Relaxed structures from a DFT study of Ag on Zr's site in ZrSiO4 (I41/amd)

They can include metastable forms and reference structures, such as a clean host or a free molecule. Learned potentials proposed many of the starting structures, and made any amorphous part.

A periodic cell (AgO64Si16Zr15, charge -3), relaxed in r2SCAN with forces of up to 0.17 eV/Å left:
96
Lattice="6.6226 -6.6226 5.988 6.6226 6.6226 5.988 -6.6226 -6.6226 5.988" pbc="T T T"
O -1.233 -1.657 2.691
O 1.233 -1.656 2.691
Si 0 -1.657 3.742
Zr 3.321 1.665 3.743
O 3.302 -2.875 4.151
O 3.302 -0.437 4.151
O 0.001 -2.89 4.792
O 0.001 -0.425 4.793
Zr 0.001 -4.972 5.241
Si 3.262 -1.656 5.237
O -4.516 -4.974 5.654
O -2.087 -4.961 5.675
O 2.089 -4.962 5.674
O 4.518 -4.973 5.653
O 2.087 1.648 5.674
O 4.518 1.66 5.654
O 1.992 -1.657 6.247
O 4.381 -1.656 6.363
Si -3.315 -4.965 6.736
Si 3.316 -4.964 6.736
Zr -0.001 -1.653 6.746
Ag 6.623 -1.656 6.736
Si 3.314 1.651 6.735
Zr 6.623 4.966 6.727
O 6.626 -3.899 7.11
O 0.001 -3.753 7.145
O 6.623 0.588 7.108
O 6.623 -6.287 7.225
O 0.001 -6.181 7.18
O 6.623 2.974 7.228
O -3.317 -6.192 7.798
O 3.318 -6.191 7.797
O -3.306 -3.762 7.819
O 3.306 -3.763 7.819
O 3.305 0.449 7.818
O 3.318 2.878 7.797
Zr -3.309 -8.281 8.224
Zr 3.309 -8.28 8.228
Si 0.001 -4.953 8.241
Si 6.624 -5.018 8.236
Zr 3.374 -1.657 8.207
Si 6.623 1.704 8.237
O -1.23 -8.279 8.605
O 1.23 -8.279 8.604
O -1.225 -1.657 8.658
O 1.225 -1.657 8.658
O 5.275 -1.658 8.91
O 7.971 -1.657 8.912
O 5.404 -4.978 9.32
O 7.843 -4.979 9.322
O -1.241 -4.908 9.274
O 1.242 -4.907 9.274
O 5.401 1.663 9.32
O 7.844 1.663 9.321
Si 0 -8.279 9.701
Zr 3.305 -4.958 9.732
Si 0 -1.657 9.729
Zr 3.3 1.646 9.729
Zr 9.944 1.645 9.728
Si 6.622 -1.657 9.759
O 3.321 -9.499 10.139
O 3.321 -7.059 10.139
O 3.251 -2.896 10.184
O 9.994 -2.897 10.184
O 3.253 -0.416 10.185
O 9.994 -0.416 10.185
O -0.001 -9.626 10.549
O 0 -6.93 10.547
O 0 -2.881 10.802
O 0 -0.432 10.802
O 6.623 -2.888 10.854
O 6.622 -0.427 10.855
Si 3.361 -8.279 11.224
Zr 0 -5.029 11.25
Zr 6.621 -4.966 11.235
Si 3.297 -1.657 11.219
Si 9.949 -1.657 11.219
Zr 0.001 -11.528 11.252
O 2.105 -4.962 11.642
O 4.535 -4.975 11.663
O 4.631 -8.28 12.233
O 2.095 -1.656 12.313
O 4.526 -1.656 12.279
O 8.72 -1.656 12.279
O 11.15 -1.657 12.314
O 2.242 -8.28 12.35
Si 3.308 -4.971 12.723
Zr 6.622 -1.658 12.722
O 6.624 -6.183 13.134
O 6.624 -3.754 13.169
O 3.316 -6.174 13.806
O 3.304 -3.745 13.785
Zr 3.25 -8.278 14.194
Si 6.623 -4.982 14.229
O 5.382 -5.027 15.263
O 7.863 -5.027 15.264

A periodic cell (AgO64Si16Zr15, charge -1), relaxed in r2SCAN with forces of up to 0.17 eV/Å left:
96
Lattice="6.6226 -6.6226 5.988 6.6226 6.6226 5.988 -6.6226 -6.6226 5.988" pbc="T T T"
O -1.221 -1.659 2.661
O 1.219 -1.658 2.662
Si -0.001 -1.657 3.731
Zr 3.319 1.661 3.741
O 3.332 -2.874 4.163
O 3.332 -0.44 4.163
O -0.001 -2.884 4.79
O -0.001 -0.428 4.786
Zr 0 -4.976 5.243
Si 3.334 -1.657 5.247
O -4.53 -4.954 5.657
O -2.094 -4.961 5.664
O 2.094 -4.961 5.663
O 4.531 -4.953 5.656
O 2.092 1.647 5.663
O 4.532 1.641 5.657
O 2.078 -1.657 6.282
O 4.491 -1.658 6.385
Si -3.318 -4.96 6.734
Si 3.318 -4.96 6.733
Zr -0.002 -1.653 6.728
Si 3.317 1.646 6.732
Zr 6.624 4.965 6.737
Ag 6.624 -1.657 6.908
O 0 -3.738 7.137
O 6.624 -3.686 7.087
O 6.622 0.375 7.09
O 0.001 -6.17 7.173
O 6.623 -6.116 7.168
O 6.623 2.808 7.171
O -3.324 -6.184 7.804
O 3.322 -6.184 7.804
O -3.306 -3.75 7.815
O 3.305 -3.75 7.815
O 3.31 0.436 7.813
O 3.321 2.87 7.802
Zr -3.299 -8.28 8.227
Zr 3.299 -8.279 8.232
Si 0 -4.942 8.226
Si 6.623 -4.887 8.226
Zr 3.324 -1.657 8.247
Si 6.623 1.578 8.227
O -1.227 -8.274 8.614
O 1.226 -8.275 8.612
O -1.214 -1.657 8.652
O 1.215 -1.656 8.652
O 5.319 -1.66 8.864
O 7.933 -1.66 8.871
O -1.23 -4.907 9.278
O 1.231 -4.905 9.278
O 5.403 -4.898 9.298
O 7.842 -4.898 9.3
O 5.402 1.589 9.299
O 7.842 1.588 9.299
Si 0 -8.279 9.703
Zr 3.306 -4.962 9.731
Si 0 -1.657 9.735
Zr 3.3 1.649 9.728
Zr 9.944 1.648 9.726
Si 6.624 -1.658 9.804
O 3.288 -9.498 10.152
O 3.288 -7.061 10.152
O 3.257 -2.885 10.177
O 9.992 -2.886 10.178
O 3.26 -0.427 10.177
O 9.989 -0.427 10.178
O 0 -9.599 10.594
O 0.002 -6.967 10.609
O -0.001 -2.873 10.817
O -0.001 -0.444 10.82
O 6.622 -2.882 10.877
O 6.622 -0.431 10.874
Zr 0.001 -11.541 11.183
Si 3.285 -8.279 11.234
Zr 0 -5.019 11.184
Zr 6.62 -4.962 11.234
Si 3.292 -1.656 11.232
Si 9.955 -1.656 11.231
O 2.09 -4.981 11.645
O 4.529 -4.976 11.652
O 4.541 -8.28 12.269
O 2.081 -1.656 12.315
O 4.519 -1.656 12.291
O 8.728 -1.657 12.29
O 11.163 -1.656 12.317
O 2.128 -8.28 12.373
Si 3.305 -4.976 12.721
Zr 6.621 -1.657 12.749
O 6.623 -6.197 13.123
O 6.623 -3.764 13.165
O 3.312 -6.186 13.801
O 3.3 -3.752 13.791
Zr 3.299 -8.278 14.235
Si 6.622 -4.996 14.214
O 5.392 -5.038 15.266
O 7.854 -5.039 15.265

A periodic cell (AgO64Si16Zr15, charge -1, atomic moments summing to 1.9 μB), relaxed in r2SCAN with forces of up to 0.18 eV/Å left:
96
Lattice="6.6226 -6.6226 5.988 6.6226 6.6226 5.988 -6.6226 -6.6226 5.988" pbc="T T T"
O -1.225 -1.658 2.667
O 1.225 -1.657 2.668
Si -0.001 -1.657 3.727
Zr 3.318 1.657 3.74
O 3.323 -2.874 4.161
O 3.323 -0.439 4.161
O 0 -2.877 4.798
O 0 -0.437 4.797
Zr 0 -4.959 5.247
Si 3.327 -1.657 5.242
O -4.523 -4.978 5.652
O -2.089 -4.964 5.668
O 2.09 -4.964 5.667
O 4.523 -4.978 5.651
O 2.089 1.65 5.667
O 4.523 1.665 5.652
O 2.069 -1.657 6.282
O 4.484 -1.658 6.363
Si -3.316 -4.968 6.733
Si 3.316 -4.967 6.732
Zr -0.001 -1.654 6.721
Si 3.315 1.654 6.732
Zr 6.623 4.966 6.721
Ag 6.622 -1.657 7.017
O 6.623 -3.785 7.127
O 0 -3.737 7.143
O 6.622 0.472 7.128
O 0 -6.175 7.174
O 6.623 -6.202 7.183
O 6.623 2.887 7.183
O -3.318 -6.188 7.804
O 3.317 -6.188 7.803
O -3.312 -3.752 7.808
O 3.312 -3.753 7.808
O 3.313 0.439 7.807
O 3.316 2.874 7.803
Zr -3.304 -8.281 8.226
Zr 3.304 -8.28 8.23
Si 6.623 -4.969 8.235
Si 0 -4.946 8.232
Zr 3.29 -1.657 8.204
Si 6.623 1.656 8.236
O -1.224 -8.277 8.632
O 1.224 -8.277 8.631
O -1.216 -1.657 8.647
O 1.215 -1.656 8.648
O 5.356 -1.659 8.804
O 7.889 -1.658 8.805
O 5.405 -4.954 9.314
O 7.84 -4.954 9.315
O -1.233 -4.912 9.279
O 1.233 -4.911 9.279
O 5.404 1.641 9.314
O 7.841 1.64 9.314
Si 0 -8.279 9.733
Zr 3.306 -4.966 9.729
Si -0.001 -1.657 9.732
Zr 3.303 1.653 9.728
Zr 9.941 1.653 9.725
Si 6.622 -1.658 9.816
O 3.3 -9.498 10.149
O 3.3 -7.06 10.149
O 3.302 -2.876 10.151
O 9.943 -2.876 10.151
O 3.303 -0.437 10.152
O 9.943 -0.437 10.152
O 0 -9.594 10.634
O 0 -6.966 10.636
O -0.001 -2.878 10.799
O -0.001 -0.436 10.801
O 6.622 -2.886 10.857
O 6.622 -0.428 10.856
Zr 0.001 -11.534 11.215
Si 3.295 -8.279 11.228
Zr 0 -5.024 11.214
Zr 6.62 -4.979 11.24
Si 3.309 -1.657 11.222
Si 9.937 -1.657 11.221
O 2.098 -4.957 11.64
O 4.533 -4.972 11.656
O 4.553 -8.28 12.269
O 2.093 -1.656 12.296
O 4.533 -1.656 12.288
O 8.713 -1.657 12.289
O 11.151 -1.657 12.297
O 2.139 -8.28 12.351
Si 3.307 -4.968 12.72
Zr 6.621 -1.658 12.771
O 6.623 -6.198 13.131
O 6.623 -3.76 13.165
O 3.308 -6.184 13.795
O 3.305 -3.748 13.792
Zr 3.333 -8.278 14.192
Si 6.622 -4.99 14.22
O 5.39 -5.026 15.269
O 7.855 -5.026 15.268

A periodic cell (AgO64Si16Zr15, charge +1), relaxed in r2SCAN with forces of up to 0.18 eV/Å left:
96
Lattice="6.6226 -6.6226 5.988 6.6226 6.6226 5.988 -6.6226 -6.6226 5.988" pbc="T T T"
O -1.221 -1.656 2.691
O 1.222 -1.655 2.692
Zr 3.312 1.657 3.745
Si 0 -1.657 3.76
O 3.368 -2.876 4.162
O 3.371 -0.437 4.164
O -0.001 -2.873 4.833
O 0 -0.44 4.833
Zr 0.001 -4.972 5.245
Si 3.376 -1.657 5.23
O -4.535 -4.965 5.666
O -2.094 -4.957 5.669
O 2.095 -4.957 5.669
O 4.535 -4.964 5.666
O 2.094 1.644 5.668
O 4.535 1.653 5.667
O 2.166 -1.657 6.308
O 4.597 -1.661 6.352
Ag 6.623 -1.661 6.44
Si -3.316 -4.962 6.741
Si 3.317 -4.962 6.741
Si 3.316 1.649 6.74
Zr 0 -1.655 6.753
Zr 6.625 4.967 6.76
O 6.627 -3.77 7.097
O 6.628 0.461 7.098
O 0 -6.185 7.17
O 6.623 -6.177 7.186
O 0.001 -3.741 7.164
O 6.622 2.867 7.187
O -3.317 -6.188 7.808
O 3.317 -6.188 7.808
O -3.317 -3.747 7.819
O 3.317 -3.748 7.819
O 3.318 0.434 7.818
O 3.315 2.874 7.808
Zr -3.323 -8.281 8.22
Zr 3.322 -8.28 8.223
Si 0 -4.961 8.233
Si 6.623 -4.932 8.239
Si 6.623 1.623 8.24
Zr 3.345 -1.657 8.274
O -1.229 -8.277 8.594
O 1.23 -8.276 8.594
O -1.217 -1.657 8.649
O 1.218 -1.657 8.65
O 5.313 -1.657 8.832
O 7.935 -1.659 8.836
O -1.221 -4.954 9.303
O 1.222 -4.954 9.303
O 5.404 -4.944 9.312
O 7.841 -4.945 9.314
O 5.402 1.633 9.312
O 7.842 1.635 9.314
Si 0 -8.279 9.628
Zr 3.312 -4.965 9.735
Si 0.001 -1.657 9.726
Si 6.623 -1.655 9.742
Zr 3.309 1.652 9.735
Zr 9.934 1.651 9.732
O 3.255 -9.499 10.151
O 3.254 -7.059 10.153
O 3.249 -2.886 10.178
O 9.999 -2.886 10.178
O 3.248 -0.426 10.178
O 10 -0.426 10.179
O 0 -9.552 10.635
O -0.002 -7.013 10.645
O 0 -2.867 10.813
O 6.622 -2.881 10.83
O 0 -0.447 10.814
O 6.623 -0.431 10.832
Zr 0.001 -11.629 11.225
Si 3.248 -8.28 11.217
Zr 6.621 -4.966 11.235
Zr 0 -4.929 11.226
Si 3.285 -1.656 11.234
Si 9.962 -1.656 11.233
O 2.088 -4.968 11.654
O 4.528 -4.979 11.657
O 2.026 -8.283 12.34
O 4.457 -8.28 12.296
O 2.077 -1.657 12.32
O 4.519 -1.656 12.281
O 8.728 -1.657 12.281
O 11.169 -1.657 12.321
Si 3.306 -4.974 12.729
Zr 6.623 -1.655 12.682
O 6.622 -6.194 13.151
O 6.623 -3.749 13.159
O 3.303 -6.189 13.805
O 3.306 -3.748 13.796
Si 6.622 -4.974 14.22
Zr 3.279 -8.278 14.261
O 5.402 -4.984 15.291
O 7.843 -4.985 15.29

A periodic cell (AgO64Si16Zr15, charge +1, atomic moments summing to 1.8 μB), relaxed in r2SCAN with forces of up to 0.32 eV/Å left:
96
Lattice="6.6226 -6.6226 5.988 6.6226 6.6226 5.988 -6.6226 -6.6226 5.988" pbc="T T T"
O -1.217 -1.66 2.659
O 1.216 -1.659 2.661
Si -0.001 -1.66 3.734
Zr 3.312 1.653 3.752
O 3.339 -2.876 4.168
O 3.336 -0.443 4.167
O 0 -2.882 4.8
O 0 -0.438 4.801
Si 3.349 -1.659 5.246
Zr 0 -4.96 5.257
O -4.533 -4.966 5.664
O -2.091 -4.967 5.672
O 2.091 -4.965 5.672
O 4.534 -4.966 5.661
O 2.09 1.647 5.672
O 4.534 1.648 5.661
O 2.099 -1.661 6.293
O 4.515 -1.656 6.385
Si -3.316 -4.967 6.738
Si 3.318 -4.966 6.738
Zr 0 -1.658 6.718
Si 3.317 1.648 6.738
Zr 6.623 4.963 6.733
O 0 -3.736 7.148
O 6.622 -3.689 7.125
Ag 6.616 -1.66 7.05
O 6.621 0.37 7.127
O 0 -6.18 7.188
O 6.623 -6.117 7.172
O 6.623 2.798 7.172
O -3.32 -6.186 7.814
O 3.321 -6.186 7.813
O -3.312 -3.749 7.814
O 3.314 -3.749 7.814
O 3.313 0.43 7.813
O 3.322 2.868 7.812
Zr -3.316 -8.283 8.227
Zr 3.31 -8.282 8.232
Si 0.004 -4.944 8.233
Zr 3.264 -1.66 8.232
Si 6.622 -4.909 8.251
Si 6.622 1.591 8.252
O -1.225 -8.282 8.639
O 1.226 -8.281 8.633
O -1.209 -1.66 8.654
O 1.208 -1.659 8.653
O 5.358 -1.666 8.821
O 7.883 -1.667 8.812
O -1.227 -4.914 9.291
O 1.229 -4.909 9.293
O 5.403 -4.913 9.317
O 7.843 -4.914 9.316
O 5.403 1.595 9.317
O 7.843 1.596 9.316
Si 0.004 -8.282 9.718
Zr 3.31 -4.969 9.737
Si 0 -1.66 9.741
Zr 3.307 1.652 9.735
Zr 9.935 1.652 9.738
Si 6.624 -1.662 9.846
O 3.285 -9.5 10.158
O 3.289 -7.064 10.158
O 3.3 -2.876 10.162
O 9.947 -2.876 10.159
O 3.3 -0.442 10.161
O 9.947 -0.441 10.159
O -0.006 -9.588 10.633
O -0.006 -6.973 10.63
O -0.001 -2.875 10.818
O -0.001 -0.444 10.819
O 6.625 -2.891 10.874
O 6.626 -0.429 10.87
Zr 0.002 -11.571 11.199
Si 3.277 -8.282 11.233
Zr 0.001 -4.991 11.199
Zr 6.62 -4.985 11.248
Si 3.307 -1.658 11.237
Si 9.942 -1.658 11.235
O 2.089 -4.975 11.651
O 4.532 -4.974 11.66
O 4.526 -8.284 12.283
O 2.083 -1.659 12.303
O 4.531 -1.657 12.301
O 8.718 -1.659 12.298
O 11.163 -1.658 12.303
O 2.107 -8.279 12.369
Si 3.306 -4.974 12.726
Zr 6.627 -1.66 12.768
O 6.622 -6.205 13.137
O 6.623 -3.762 13.177
O 3.31 -6.192 13.801
O 3.302 -3.754 13.802
Zr 3.358 -8.281 14.218
Si 6.626 -4.997 14.222
O 5.396 -5.027 15.281
O 7.85 -5.032 15.282

A periodic cell (AgO64Si16Zr15, charge -2, atomic moments summing to 1 μB), relaxed in r2SCAN with forces of up to 0.15 eV/Å left:
96
Lattice="6.6226 -6.6226 5.988 6.6226 6.6226 5.988 -6.6226 -6.6226 5.988" pbc="T T T"
O -1.228 -1.657 2.683
O 1.228 -1.656 2.684
Si 0 -1.657 3.741
Zr 3.319 1.662 3.743
O 3.331 -2.874 4.165
O 3.331 -0.439 4.165
O 0 -2.885 4.8
O 0 -0.43 4.799
Zr 0 -4.975 5.24
Si 3.319 -1.656 5.252
O -4.523 -4.97 5.657
O -2.091 -4.962 5.669
O 2.092 -4.962 5.668
O 4.524 -4.97 5.656
O 2.091 1.648 5.668
O 4.524 1.657 5.657
O 2.058 -1.657 6.276
O 4.474 -1.657 6.376
Si -3.315 -4.964 6.736
Si 3.316 -4.964 6.736
Zr -0.001 -1.654 6.737
Ag 6.623 -1.657 6.736
Si 3.315 1.65 6.735
Zr 6.624 4.966 6.736
O 6.624 -3.805 7.096
O 0.001 -3.745 7.142
O 6.623 0.493 7.096
O 0.001 -6.177 7.175
O 6.623 -6.22 7.195
O 6.623 2.907 7.196
O -3.317 -6.189 7.804
O 3.317 -6.188 7.803
O -3.309 -3.756 7.816
O 3.31 -3.756 7.816
O 3.309 0.442 7.815
O 3.318 2.874 7.803
Zr -3.305 -8.281 8.227
Zr 3.305 -8.28 8.232
Si 6.623 -4.96 8.221
Si 0 -4.948 8.233
Zr 3.356 -1.657 8.236
Si 6.623 1.647 8.222
O -1.227 -8.279 8.602
O 1.228 -8.278 8.601
O -1.22 -1.657 8.653
O 1.22 -1.657 8.653
O 5.298 -1.657 8.88
O 7.948 -1.657 8.881
O -1.234 -4.908 9.279
O 1.235 -4.908 9.279
O 5.405 -4.949 9.306
O 7.841 -4.949 9.307
O 5.403 1.635 9.306
O 7.842 1.635 9.307
Si 0.001 -8.279 9.69
Zr 3.306 -4.96 9.732
Si 0 -1.656 9.73
Zr 3.303 1.648 9.73
Zr 9.942 1.647 9.728
Si 6.623 -1.657 9.77
O 3.292 -9.498 10.153
O 3.292 -7.06 10.153
O 3.252 -2.89 10.18
O 9.994 -2.89 10.179
O 3.253 -0.423 10.18
O 9.994 -0.423 10.18
O 0 -9.603 10.579
O 0.001 -6.953 10.578
O 0 -2.876 10.807
O 0 -0.437 10.807
O 6.623 -2.885 10.857
O 6.623 -0.429 10.858
Zr 0.001 -11.545 11.222
Si 3.304 -8.279 11.239
Zr 0 -5.012 11.221
Zr 6.621 -4.962 11.231
Si 3.293 -1.656 11.227
Si 9.953 -1.657 11.226
O 2.099 -4.966 11.645
O 4.532 -4.974 11.657
O 4.564 -8.28 12.264
O 2.088 -1.656 12.317
O 4.522 -1.656 12.284
O 8.725 -1.657 12.284
O 11.157 -1.657 12.318
O 2.149 -8.28 12.364
Si 3.308 -4.972 12.724
Zr 6.622 -1.658 12.723
O 6.623 -6.19 13.13
O 6.624 -3.758 13.164
O 3.313 -6.18 13.803
O 3.305 -3.748 13.792
Zr 3.267 -8.278 14.224
Si 6.623 -4.987 14.221
O 5.389 -5.027 15.268
O 7.857 -5.027 15.268

A periodic cell (AgO64Si16Zr15, atomic moments summing to 0.9 μB), relaxed in r2SCAN with forces of up to 0.21 eV/Å left:
96
Lattice="6.6226 -6.6226 5.988 6.6226 6.6226 5.988 -6.6226 -6.6226 5.988" pbc="T T T"
O -1.221 -1.657 2.651
O 1.221 -1.657 2.652
Si -0.001 -1.657 3.719
Zr 3.319 1.654 3.739
O 3.338 -2.874 4.162
O 3.338 -0.44 4.162
O 0 -2.878 4.789
O 0 -0.437 4.789
Zr 0 -4.956 5.249
Si 3.35 -1.657 5.24
O -4.531 -4.964 5.653
O -2.093 -4.962 5.665
O 2.093 -4.961 5.664
O 4.531 -4.964 5.652
O 2.092 1.648 5.664
O 4.531 1.651 5.653
O 2.095 -1.658 6.283
O 4.51 -1.657 6.383
Si -3.319 -4.963 6.732
Si 3.319 -4.963 6.731
Zr -0.001 -1.654 6.709
Si 3.318 1.649 6.731
Zr 6.624 4.966 6.726
Ag 6.623 -1.658 7.039
O 0 -3.731 7.136
O 6.623 -3.688 7.126
O 6.622 0.374 7.127
O 0 -6.168 7.173
O 6.623 -6.115 7.165
O 6.623 2.801 7.166
O -3.322 -6.185 7.805
O 3.32 -6.184 7.804
O -3.314 -3.746 7.807
O 3.314 -3.746 7.807
O 3.313 0.432 7.806
O 3.321 2.87 7.804
Zr -3.301 -8.281 8.225
Zr 3.301 -8.28 8.23
Si 0 -4.938 8.226
Si 6.623 -4.911 8.246
Zr 3.265 -1.657 8.222
Si 6.623 1.597 8.247
O -1.222 -8.278 8.629
O 1.222 -8.278 8.629
O -1.209 -1.657 8.646
O 1.208 -1.657 8.646
O 5.361 -1.659 8.812
O 7.885 -1.659 8.813
O -1.231 -4.899 9.278
O 1.231 -4.899 9.277
O 5.402 -4.913 9.31
O 7.843 -4.913 9.311
O 5.401 1.599 9.311
O 7.844 1.599 9.311
Si 0 -8.279 9.729
Zr 3.306 -4.969 9.729
Si 0 -1.656 9.737
Zr 3.302 1.656 9.726
Zr 9.942 1.656 9.724
Si 6.622 -1.658 9.841
O 3.284 -9.498 10.151
O 3.285 -7.061 10.151
O 3.302 -2.873 10.152
O 9.944 -2.874 10.152
O 3.302 -0.439 10.152
O 9.944 -0.439 10.153
O 0 -9.589 10.637
O 0 -6.968 10.635
O -0.001 -2.873 10.812
O -0.001 -0.441 10.813
O 6.622 -2.889 10.867
O 6.623 -0.426 10.867
Zr 0.001 -11.536 11.18
Si 3.272 -8.279 11.227
Zr 0 -5.021 11.181
Zr 6.62 -4.982 11.24
Si 3.307 -1.657 11.227
Si 9.939 -1.657 11.227
O 2.091 -4.972 11.641
O 4.529 -4.974 11.653
O 4.526 -8.281 12.271
O 2.087 -1.656 12.295
O 4.53 -1.656 12.291
O 8.716 -1.656 12.292
O 11.158 -1.656 12.296
O 2.113 -8.279 12.37
Si 3.304 -4.973 12.719
Zr 6.621 -1.658 12.777
O 6.623 -6.204 13.125
O 6.623 -3.767 13.162
O 3.308 -6.19 13.794
O 3.3 -3.752 13.792
Zr 3.358 -8.278 14.21
Si 6.622 -4.997 14.214
O 5.392 -5.036 15.267
O 7.853 -5.036 15.267

A periodic cell (AgO64Si16Zr15, charge +1), relaxed in HSE06 with forces of up to 0.20 eV/Å left:
96
Lattice="6.6226 -6.6226 5.988 6.6226 6.6226 5.988 -6.6226 -6.6226 5.988" pbc="T T T"
O -1.207 -1.657 2.685
O 1.208 -1.656 2.685
Zr 3.305 1.665 3.746
Si 0 -1.656 3.774
O 3.352 -2.873 4.146
O 3.353 -0.44 4.147
O 0.001 -2.873 4.844
O -0.001 -0.439 4.844
Zr 0.001 -4.985 5.249
Si 3.356 -1.657 5.21
O -4.537 -4.955 5.664
O -2.101 -4.955 5.662
O 2.103 -4.956 5.661
O 4.539 -4.951 5.667
O 2.102 1.642 5.663
O 4.538 1.639 5.666
O 2.185 -1.656 6.319
O 4.609 -1.657 6.311
Ag 6.623 -1.658 6.314
Si -3.317 -4.958 6.741
Si 3.318 -4.957 6.742
Si 3.318 1.644 6.742
Zr 0.001 -1.657 6.763
Zr 6.621 4.967 6.788
O 6.632 -3.711 7.092
O 6.62 0.398 7.091
O 0.002 -6.191 7.165
O 6.622 -6.123 7.176
O 0 -3.751 7.171
O 6.623 2.812 7.175
O -3.322 -6.18 7.812
O 3.321 -6.181 7.812
O -3.316 -3.75 7.827
O 3.313 -3.749 7.827
O 3.316 0.436 7.828
O 3.323 2.867 7.812
Zr -3.335 -8.279 8.212
Zr 3.337 -8.279 8.213
Si 0 -4.973 8.233
Si 6.623 -4.886 8.248
Si 6.623 1.573 8.246
Zr 3.364 -1.657 8.292
O -1.232 -8.275 8.597
O 1.233 -8.283 8.598
O -1.212 -1.657 8.647
O 1.212 -1.657 8.647
O 5.315 -1.66 8.812
O 7.932 -1.652 8.814
O -1.207 -4.987 9.325
O 1.206 -4.987 9.326
O 5.407 -4.917 9.315
O 7.837 -4.924 9.318
O 5.409 1.609 9.317
O 7.838 1.607 9.316
Si 0 -8.279 9.588
Zr 3.318 -4.957 9.733
Si 0 -1.657 9.721
Si 6.623 -1.657 9.724
Zr 3.317 1.644 9.734
Zr 9.928 1.645 9.734
O 3.272 -9.496 10.135
O 3.271 -7.063 10.135
O 3.235 -2.882 10.182
O 10.008 -2.883 10.181
O 3.238 -0.431 10.181
O 10.011 -0.43 10.181
O -0.01 -9.496 10.701
O 0.008 -7.062 10.701
O -0.001 -2.856 10.827
O 6.625 -2.872 10.833
O 0 -0.458 10.826
O 6.62 -0.441 10.832
Zr 0.001 -11.678 11.227
Si 3.268 -8.279 11.198
Zr 0 -4.882 11.226
Zr 6.623 -4.95 11.236
Si 3.277 -1.657 11.239
Si 9.969 -1.656 11.238
O 4.521 -4.981 11.65
O 2.085 -4.983 11.654
O 2.014 -8.282 12.299
O 4.439 -8.279 12.308
O 2.066 -1.656 12.329
O 4.501 -1.657 12.298
O 8.745 -1.655 12.298
O 11.178 -1.656 12.329
Zr 6.622 -1.657 12.641
Si 3.305 -4.978 12.73
O 6.624 -6.185 13.159
O 6.622 -3.744 13.152
O 3.308 -6.186 13.815
O 3.302 -3.755 13.8
Si 6.623 -4.962 14.22
Zr 3.258 -8.28 14.282
O 5.417 -4.949 15.313
O 7.828 -4.948 15.314

A periodic cell (AgO64Si16Zr15, charge +1), relaxed in HSE06 with forces of up to 0.22 eV/Å left:
96
Lattice="6.6226 -6.6226 5.988 6.6226 6.6226 5.988 -6.6226 -6.6226 5.988" pbc="T T T"
O -1.213 -1.639 2.689
O 1.214 -1.639 2.688
Zr 3.301 1.642 3.738
Si 0.002 -1.632 3.768
O 3.358 -2.884 4.141
O 3.371 -0.448 4.169
O 0.004 -2.854 4.84
O 0.002 -0.417 4.836
Si 3.369 -1.68 5.224
Zr -0.001 -4.961 5.28
O 2.129 1.64 5.65
O -4.54 -4.968 5.662
O -2.107 -4.965 5.666
O 2.104 -4.966 5.663
O 4.538 -4.968 5.66
O 4.592 1.601 5.724
O 2.176 -1.66 6.316
O 4.608 -1.741 6.326
Ag 6.624 -1.842 6.366
Si -3.323 -4.97 6.743
Si 3.321 -4.97 6.741
Zr 0.001 -1.639 6.742
Si 3.325 1.633 6.75
Zr 6.623 5.017 6.768
O 6.623 -3.758 7.067
O -0.002 -6.165 7.153
O 6.623 -6.143 7.174
O -0.002 -3.739 7.171
O 6.59 0.502 7.212
O 6.624 2.929 7.161
O -3.331 -6.189 7.817
O 3.332 -6.189 7.816
O -3.313 -3.767 7.833
O 3.31 -3.769 7.832
O 3.333 0.425 7.832
O 3.31 2.862 7.808
Zr -3.323 -8.288 8.222
Zr 3.325 -8.284 8.22
Si -0.001 -4.96 8.235
Si 6.622 -4.908 8.239
Zr 3.364 -1.676 8.28
Si 6.62 1.801 8.302
O -1.225 -8.213 8.592
O 1.227 -8.211 8.591
O -1.214 -1.646 8.635
O 1.212 -1.645 8.634
O 5.313 -1.655 8.81
O 7.92 -1.633 8.794
O -1.207 -4.982 9.328
O 1.205 -4.986 9.324
O 5.409 -4.919 9.311
O 7.836 -4.92 9.31
O 5.394 1.716 9.324
O 7.851 1.692 9.311
Si 0.002 -8.226 9.607
Zr 3.317 -4.977 9.73
Si 0 -1.656 9.704
Si 6.621 -1.633 9.722
Zr 3.293 1.638 9.737
Zr 9.954 1.638 9.735
O 3.262 -9.505 10.13
O 3.257 -7.071 10.155
O 3.229 -2.901 10.183
O 10.008 -2.902 10.183
O 3.248 -0.44 10.179
O 9.995 -0.441 10.175
O 0.002 -9.599 10.525
O 0.003 -7.114 10.812
O 0.001 -2.865 10.794
O 6.632 -2.851 10.83
O 0 -0.462 10.815
O 6.619 -0.411 10.823
Zr -0.003 -11.687 11.211
Si 3.256 -8.301 11.212
Zr 0.012 -4.879 11.192
Zr 6.625 -4.935 11.234
Si 3.281 -1.668 11.235
Si 9.965 -1.667 11.234
O 4.505 -4.98 11.641
O 2.046 -5.017 11.703
O 2.016 -8.359 12.314
O 4.449 -8.285 12.304
O 2.073 -1.658 12.327
O 4.506 -1.664 12.294
O 8.74 -1.66 12.293
O 11.174 -1.66 12.324
Si 3.305 -4.988 12.737
Zr 6.623 -1.64 12.658
O 6.627 -6.171 13.131
O 6.626 -3.739 13.153
O 3.297 -6.198 13.817
O 3.317 -3.762 13.798
Si 6.624 -4.966 14.212
Zr 3.26 -8.294 14.264
O 5.412 -4.995 15.293
O 7.834 -4.994 15.296
